monoclinic Y5Nb2O12 (C2/m) (+1% isotropic strain within the (001) plane) was studied in DFT-r2SCAN, where its mean atomic volume equals 13.6 Å³/atom. Within DFT-PBEsol, orthorhombic Li5MnPt6 (Immm) (remark: not the ground state) is found to have a mean atomic volume of 13.4 Å³/atom. Within DFT-r2SCAN, monoclinic HgSnAs2 (Cm) is found to have a mean atomic volume of 28.9 Å³/atom. tetragonal Ta2Co2AlSb (I-42d) was studied in DFT-HSE06, where its mean atomic volume equals 16.1 Å³/atom. orthorhombic Ag3CuRu2 (Amm2) (+0.75% isotropic strain within the (001) plane) was studied in DFT-r2SCAN, where its mean atomic volume equals 15.6 Å³/atom. rhombohedral ordered Cd0.6Mg0.4Te (R3m) (+2.4% isotropic strain within the (0001) plane) was studied in DFT-PBEsol, where its mean atomic volume equals 34.8 Å³/atom. Within DFT-HSE06, tetragonal Ba9Ge4O (I4/m) (uniaxially strained by +1% along [001]) is found to have a mean atomic volume of 36.5 Å³/atom. Within DFT (LDA), rhombohedral CuInSn6 (R-3) (uniaxially strained by -3.6% along [1-100]) is found to have a mean atomic volume of 24.9 Å³/atom. Within DFT-r2SCAN, VNbO4 (C2/c) is found to have a mean atomic volume of 10.1 Å³/atom. ScSnF5 (Immm) was studied in DFT-PBEsol, where its mean atomic volume equals 17.2 Å³/atom. trigonal CdZn2BiSb (P-3m1) was studied in N12, where its mean atomic volume equals 24.7 Å³/atom. Au2NiSn (P4/nmm) was studied in DFT-HSE06 (remark: doubtful: it relaxed to a cell whose proportions differ from the given one's by over 8%), where its mean atomic volume equals 16.6 Å³/atom. Within SevenNet-l3i5 (machine-learned potential), trigonal MnFe3Al2 (P-3m1) is found to have a mean atomic volume of 11.6 Å³/atom. monoclinic C18H10Br2N2 (P2_1/c) was studied in rVV10, where its mean atomic volume equals 10.5 Å³/atom. monoclinic bismuth niobate (C2/c) (+0.75% isotropic strain within the (010) plane) was studied in SevenNet-l3i5 (machine-learned potential), where its mean atomic volume equals 13.8 Å³/atom. As measured, unstrained BiNbO4 (P-1) has a volume of 13.55 Å³/atom (diffraction). trigonal Eu2H3F (P-3m1) was studied in DFT-r2SCAN, where its mean atomic volume equals 12.7 Å³/atom. Within DFT-HSE06, tetragonal MgPd6Al (P4/mmm) is found to have a mean atomic volume of 14.9 Å³/atom. Within DFT-PBEsol, trigonal CsK2Cl3 (P-3m1) is found to have a mean atomic volume of 33.6 Å³/atom. Within DFT-r2SCAN, tetragonal In4SbSe3 (I4/mmm) is found to have a mean atomic volume of 25.8 Å³/atom. Within DFT-HSE06, BaCaY4O8 (F-43m) is found to have a mean atomic volume of 16.6 Å³/atom. MoCo5PtAl (Amm2) was studied in MACE-MPA-0 (machine-learned potential), where its mean atomic volume equals 12.2 Å³/atom. Within DFT-r2SCAN, monoclinic La2V2Si3 (C2/m) is found to have a mean atomic volume of 22.7 Å³/atom. rhombohedral Mg4Zn3O7 (R-3m) (pressurized to 2 GPa) was studied in MACE-MPA-0 (machine-learned potential), where its mean atomic volume equals 9.8 Å³/atom. Within DFT-HSE06, fcc aluminum is found to have a mean atomic volume of 16.3 Å³/atom. Experiment gives it a volume of 16.41 Å³/atom (diffraction). tetragonal Mg3WNi12 (P4/mmm) was studied in DFT-PBEsol, where its mean atomic volume equals 11.6 Å³/atom. Within DFT-PBEsol, orthorhombic UIrSi2 (Immm) is found to have a mean atomic volume of 17.1 Å³/atom. Within PET-OMat-S+D3(BJ) (machine-learned potential), orthorhombic PbH3Br (Cmc2_1) (pressurized to 2.5 GPa) is found to have a mean atomic volume of 16.3 Å³/atom. Within vdW-DF, monoclinic GaBr2I (C2/m) is found to have a mean atomic volume of 34.3 Å³/atom. Within DFT-r2SCAN, tetragonal TiRh4Zn2Ge (P4/mmm) (P4/mmm atomic arrangement with 100% mixed pairs) is found to have a mean atomic volume of 13.6 Å³/atom. tetragonal CsAuBr2I (I4/mmm) was studied in DFT-r2SCAN, where its mean atomic volume equals 38.1 Å³/atom. Within DFT-r2SCAN, CuGaSeTe (R3m) is found to have a mean atomic volume of 25.0 Å³/atom. hexagonal Sr6Ca6SnSi5 (P-6) (-0.75% isotropic strain within the (0001) plane) was studied in vdW-DF3-opt2, where its mean atomic volume equals 29.9 Å³/atom.